Calculated properties

BaSrW₂O₈ (I4̄) by DFT (PBEsol) → heat of formation -2.68 eV/atom
LiGaO2 (P41212) by r2SCAN meta-GGA (remark: doubtful: it includes the strain energy of another functional's geometry) → heat of formation -2.22 eV/atom
Cs₂HfI₆ (Fm3̄m) by MACE-MPA-0 (machine-learned potential) → heat of formation -1.43 eV/atom
PbHgSSe (Pmm2) by AM05 (remark: doubtful: it includes the strain energy of another functional's geometry) → heat of formation -0.32 eV/atom
AuBiSe2 (P3m1) by PBE+D3(BJ) → heat of formation 0.03 eV/atom
Zr2TiN3 (Immm) by r2SCAN meta-GGA (remark: doubtful: it includes the strain energy of another functional's geometry) → heat of formation -1.94 eV/atom
MgTi₂O₅ (Cmc2₁) by MACE-MPA-0 (machine-learned potential) → heat of formation -3.14 eV/atom; vs expt.: MgTi2O5 (Cmcm): formation enthalpy -2509 kJ/mol (298 K, NIST-JANAF thermochemical tables)
LuMn₄Al₈ (I4/mmm) by DFT (PBEsol) → heat of formation -0.36 eV/atom
LaY4N5 (R-3m) by DFT (PBE) → heat of formation -1.62 eV/atom
Pt2Ni2GeSi3 (Pm) by DFT (PBE) → heat of formation -0.52 eV/atom
NbMo₃ (Pm3̄n) by MACE-MPA-0 (machine-learned potential) → heat of formation 0.16 eV/atom
Ca₃CrReSe₇ (I4mm) by DFT (PBEsol) → heat of formation -0.80 eV/atom
Na2TaNbO6 (R-3) by r2SCAN meta-GGA → heat of formation -2.81 eV/atom
BaSrZr2O6 (P4/mmm) by SevenNet-0 (machine-learned potential) → heat of formation -3.25 eV/atom
TiMoSi₂ (Pmc2₁) by optB88-vdW → heat of formation -0.36 eV/atom
Au₂Ga₃AlP₆ (Cm) by DFT (PBE) → heat of formation -0.20 eV/atom